| Crystal | Symmetry | Case | Theory | Remark | Result | lab value |
|---|---|---|---|---|---|---|
| Pt3PdHf2 | P4mm | on the lattice of Hf2PdAu3 | DFT-r2SCAN | - | electronic density of states near the Fermi level (within about 0.2 eV) 0.509 states/eV per atom; directionally averaged bare plasma frequency 4.124 eV; ħω_p,ab 4.312 eV; ħω_p,c 3.718 eV; ⟨ρλ⟩ (orientational average) 14.90 10⁻¹⁶ Ω m²; basal-plane ρλ 14.42 10⁻¹⁶ Ω m² | - |
| Al3GaSb3As | Pmm2 | +0.75% biaxial strain in the (100) plane | DFT-r2SCAN | - | strain energy per atom 1.224 meV/atom; average in-plane stress (tensile positive) 0.938 GPa | - |
| HgMn3Se2Te2 | P3m1 | - | HSE12 | not the ground state | max. atomic spin moment m_s 4.684 μB | - |
| Li3Cs2At5 | C2/m | +3.6% biaxial strain in the (100) plane | DFT-PBEsol | without LO-TO splitting | ω_max(Γ) 281 1/cm | - |
| Ca6SeS5 | P-62m | - | DFT-PBEsol | - | static dielectric constant κ 12.3 | - |
| BeCs4As2 | R-3m | - | DFT-r2SCAN | - | mean atomic volume 43.6 A^3/atom | - |
| SnMgTe2 | R-3m | at 2 GPa | DFT-PBEsol | - | mean atomic volume 27.5 A^3/atom | - |
| WTi2 | C2/m | - | DFT-HSE06 | - | electronic density of states near the Fermi level (within about 0.2 eV) 1.009 states/eV per atom | - |
| SnFe3 | Immm | - | DFT-PBEsol | - | mean atomic volume 12.9 A^3/atom | SnFe3 (P63/mmc): volume 13.98 Å³/atom (diffraction) |
| Al2AgAsSe2 | I-4m2 | - | DFT-PBEsol | - | bulk modulus B_0 65 GPa | - |
| double perovskite WZnBa2O6 | - | +3.6% biaxial strain in the (110) plane | BLYP | - | calculated band-gap energy 2.67 eV | - |
| CuZnLa2 | Amm2 | - | r2SCAN+D3(BJ)-ATM+SOC | - | electronic density of states near the Fermi level (within about 0.2 eV) 1.046 states/eV per atom; mean Fermi velocity ⟨v_F⟩ 2.350 10⁵ m/s | - |
| Ga3RuMg3Ge2 | P-62m | - | DFT-r2SCAN | - | mean atomic volume 17.2 A^3/atom | - |
| La2GaSn | Amm2 | - | DFT-HSE06 | doubtful: it includes the strain energy of another functional's geometry | E_f -0.85 eV atom⁻¹ | - |
| InB4PAs4 | I-4 | - | PET-OMAD-S (machine-learned potential) | - | Θ_D (elastic) 519.3 K | - |
| Ge4Se3Te | Cmmm | - | DFT (LDA) | - | arithmetic mean of the Voigt and Reuss shear moduli 50.02 GPa; Young's modulus (Voigt–Reuss–Hill average) 120.0 GPa; Hill-averaged Poisson ratio 0.199; longitudinal wave velocity of the polycrystalline aggregate 4.654 km/s; polycrystalline transverse sound velocity 2.853 km/s; Θ_D (elastic) 334.0 K | - |
| Cr3Nb | Immm | - | DFT-PBEsol | - | E_f 0.11 eV atom⁻¹ | - |
| SnCd4SiO8 | I-4 | on the lattice of Zn4SnSiO8 | DFT-r2SCAN | doubtful | average high-frequency dielectric constant 4.022; n_avg (long-wavelength limit, mean over directions) 2.006 | - |
| AlTi | Pnma | - | DFT-PBEsol | - | mean atomic volume 15.8 A^3/atom | - |
| CuBi2CrO6 | C2/m | - | SOGGA | doubtful | mean atomic volume 11.8 A^3/atom | - |
| Al4Cu3Pt | P4/mmm | - | DFT-PBEsol | - | electronic density of states near the Fermi level (within about 0.2 eV) 0.263 states/eV per atom | - |
| ZnBeGe2N4 | I-4 | - | DFT-PBEsol | without LO-TO splitting | ω_max(Γ) 746 1/cm | - |
| TaZrMn4 | F-43m | - | DFT-r2SCAN | doubtful | arithmetic mean of the Voigt and Reuss shear moduli 90.99 GPa; Young's modulus (Voigt–Reuss–Hill average) 233.6 GPa; elastic modulus C11 295.0 GPa; elastic modulus C12 122.3 GPa; elastic modulus C44 94.20 GPa; Hill-averaged Poisson ratio 0.284 | - |
| Cd2Hg3S3Se2 | Imm2 | - | optB88-vdW | doubtful: it includes the strain energy of another functional's geometry | E_f -0.39 eV atom⁻¹ | - |
| C | Fd-3m | +2.4% biaxial strain in the (110) plane | HSE06+BSE | - | n(589 nm) with excitonic effects 2.544 | unstrained C (diamond, Fd-3m): refractive index 2.42 (at 514.5 nm) |
| AlRu | I4_1/amd | - | DFT-r2SCAN | - | electronic density of states near the Fermi level (within about 0.2 eV) 0.849 states/eV per atom; mean Fermi velocity ⟨v_F⟩ 3.419 10⁵ m/s; directionally averaged bare plasma frequency 4.941 eV; ħω_p,ab 5.317 eV; ħω_p,c 4.087 eV; ⟨ρλ⟩ (orientational average) 9.027 10⁻¹⁶ Ω m² | - |
| NaKSbH | P3m1 | - | MACE-MPA-0 (machine-learned potential) | - | bulk modulus B_0 18 GPa | - |
| Pd5SiAs | P4/mmm | - | DFT-HSE06 | - | electronic density of states near the Fermi level (within about 0.2 eV) 0.356 states/eV per atom | - |
| Lu4N2TeSSe | Cm | - | DFT-PBEsol | - | polycrystalline transverse sound velocity 2.223 km/s; Θ_D (elastic) 266.2 K | - |
| Hg3La2Mg | P4/mmm | - | DFT-PBEsol | - | electronic density of states near the Fermi level (within about 0.2 eV) 0.793 states/eV per atom; arithmetic mean of the Voigt and Reuss shear moduli 21.82 GPa; Young's modulus (Voigt–Reuss–Hill average) 57.73 GPa; elastic modulus C11 61.52 GPa; elastic modulus C12 41.53 GPa; elastic modulus C13 53.35 GPa | - |
| AuSeCl | P-1 | - | optPBE-vdW | - | arithmetic mean of the Voigt and Reuss shear moduli 7.78 GPa; Young's modulus (Voigt–Reuss–Hill average) 20.41 GPa; Hill-averaged Poisson ratio 0.311 | - |
| CsSnH | Ama2 | +0.75% shear strain between [010] and [100] | DFT-PBEsol | - | strain energy per atom 0.013 meV/atom; shear stress τ 0.017 GPa | - |